1. SnSi2Ge3 (#44), (001) biaxial strain, ε = -2.4%: SevenNet-0 (machine-learned potential) strain energy 6.472 meV atom⁻¹, average of the two in-plane principal stresses (tension taken as positive) -1.836 GPa
2. SnSi2 (P3m1): r²SCAN calculated direct band gap 0.320 eV
3. L12 MgAg3 (#221): optB88-vdW DOS near E_F (about ±0.2 eV) 0.280 states/eV per atom, average Fermi velocity 13.29 10⁵ m/s
4. Ag4In (#187): PBEsol a 2.987 angstrom, c lattice constant 23.17 angstrom, density ρ 10.13 g cm⁻³, average nearest-neighbor distance 2.876 angstrom, shortest center-to-vertex distance in the Ag coordination polyhedron 2.841 angstrom, first-shell Ag bond distance (max.) 2.987 angstrom
5. NbSi4C5 (#156): PET-MAD-S 1.6 (machine-learned potential) formation energy per atom -0.19 eV/atom
6. Sr3SiSe (P3m1): vdW-DF-cx mean atomic volume 33.5 Å³ per atom
7. GeZrO4 (#115): LDA+U (remark: without LO-TO splitting) highest optical phonon frequency at Γ 719 cm^-1 [experimental value: GeZrO4 (I41/a): highest zone-centre phonon = 802 cm⁻¹ (powder, Raman spectroscopy)]
8. Ti2V (#187): PW91 formation energy per atom 0.09 eV/atom
9. Ce2CdSnO6 (R3): MACE-MPA-0+D3(BJ) (machine-learned potential) formation energy per atom -2.57 eV/atom
10. In2SbAlN4 (#82): SevenNet-l3i5 (machine-learned potential) mean atomic volume 15.0 Å³ per atom
11. Ga2AlP3 (#156): PBEsol lowest optical phonon frequency at Γ (imaginary shown as negative) 74.05 cm^-1
12. ordered AlP0.6As0.4 (#160): r²SCAN calculated energy band gap 1.59 eV
13. LaSrAlTiO6 (#216): LDA mean atomic volume 11.0 Å³ per atom
14. Cs2Mn3N2Se (#191): MACE-MPA-0 (machine-learned potential) (remark: not the ground state) formation energy per atom 0.09 eV/atom
15. CoNi3GeSi3 (#6), under +2.25% shear between [100] and [010]: MACE-MPA-0 (machine-learned potential) strain energy 2.383 meV atom⁻¹, shearing stress (τ) 2.750 GPa
16. Zr2GeSiO8 (#82), (001) biaxial strain, ε = -2%: rSCAN calculated energy band gap 4.87 eV